Computed values

Experimentally, Cs2Sn2O3 (Pnma) has a volume of 26.63 Å³/atom (diffraction). Within DFT (LDA), Cs2Sn2O3 in R-3m is found to have an atomic volume of 24.1 Å^3/atom. Ga3ScO6 in R-3 was studied in r2SCAN+D3(BJ), where its lowest zone-center optical phonon frequency (negative if imaginary) equals 74.12 cm^-1, its average high-frequency dielectric constant equals 4.197, its long-wavelength index of refraction (isotropic average) equals 2.049 and its Δn (ne − no) equals -0.030. Within DFT-HSE06, Mg4IrAuSn2 in P-6m2, #187 (remark: doubtful: it includes the strain energy of another functional's geometry) is found to have a formation enthalpy of -0.40 eV atom⁻¹. Experimentally, unstrained KNbO3 (P4mm) has a volume of 12.98 Å³/atom (diffraction). Within BLYP, rhombohedral perovskite potassium niobate (+1.5% uniaxial strain parallel to [11-20]) is found to have an atomic volume of 14.0 Å^3/atom. Cd2SbAsBr2 in Pm was studied in HSE06+D3(BJ), where its atomic volume equals 28.6 Å^3/atom. Within MACE-MPA-0 (machine-learned potential), Ti3Ni in P4/mmm, #123 is found to have a formation enthalpy of -0.20 eV atom⁻¹. D022 TaPd3 in I4/mmm (+3% biaxial strain in the (001) plane) was studied in CHGNet 0.3.0 (machine-learned potential), where its lowest zone-center optical phonon frequency (negative if imaginary) equals 60.93 cm^-1. AgH3N3C3O3Cl in R3m, #160 was studied in DFT-r2SCAN (remark: doubtful), where its hole effective mass mh* harmonically averaged over directions equals 9.018 m₀. HfCu2 in P6/mmm, #191 (+2.25% (0001) biaxial strain, out-of-plane dimension fixed) was studied in DFT-HSE06, where its electronic density of states near the Fermi level (within about 0.2 eV) equals 0.400 states/eV per atom, its avg. Fermi velocity vF equals 5.482 10⁵ m/s and its ⟨σ∥⟩ (tension positive) equals 6.694 GPa. Within PET-OMat-S (machine-learned potential), ordered AlP0.25As0.5Sb0.25 in P-42m, #111 is found to have an elastic tensor component C44 of 47.20 GPa, a Voigt-Reuss-Hill Poisson ratio ν_VRH of 0.262, an empirical Vickers hardness estimate of 5.468 GPa, a longitudinal sound speed in the polycrystalline material of 5.670 km s⁻¹, an aggregate shear-wave velocity VS of 3.220 km s⁻¹ and a Debye temperature ΘD from the average sound velocity of 367.5 K. ordered In0.75Al0.25Sb in Pm, #6 was studied in revPBE0, where its atomic volume equals 34.0 Å^3/atom. K2CdSiSe4 in I-42m was studied in PET-OMAD-S (machine-learned potential), where its formation enthalpy equals -0.73 eV atom⁻¹. Within MACE-MPA-0 (machine-learned potential), ordered W0.5Mo0.5Si2C3 in P3m1, #156 is found to have an atomic volume of 11.2 Å^3/atom. Within DFT-r2SCAN, Ba2HgO2Cl2 in C2/m (on the lattice of Sr2HgO2Cl2) (remark: without LO-TO splitting) is found to have a highest-frequency Γ mode without LO–TO splitting of 626 cm^-1. Within DFT-PBEsol, Zr4PtCu in Cmmm, #65 is found to have a K0 of 135 GPa. Measurements on CaSiO3 (P-1) find a volume of 12.18 Å³/atom (diffraction). Within DFT-PBEsol, calcium metasilicate (CaSiO3) in Cmcm, #63 is found to have an atomic volume of 9.3 Å^3/atom.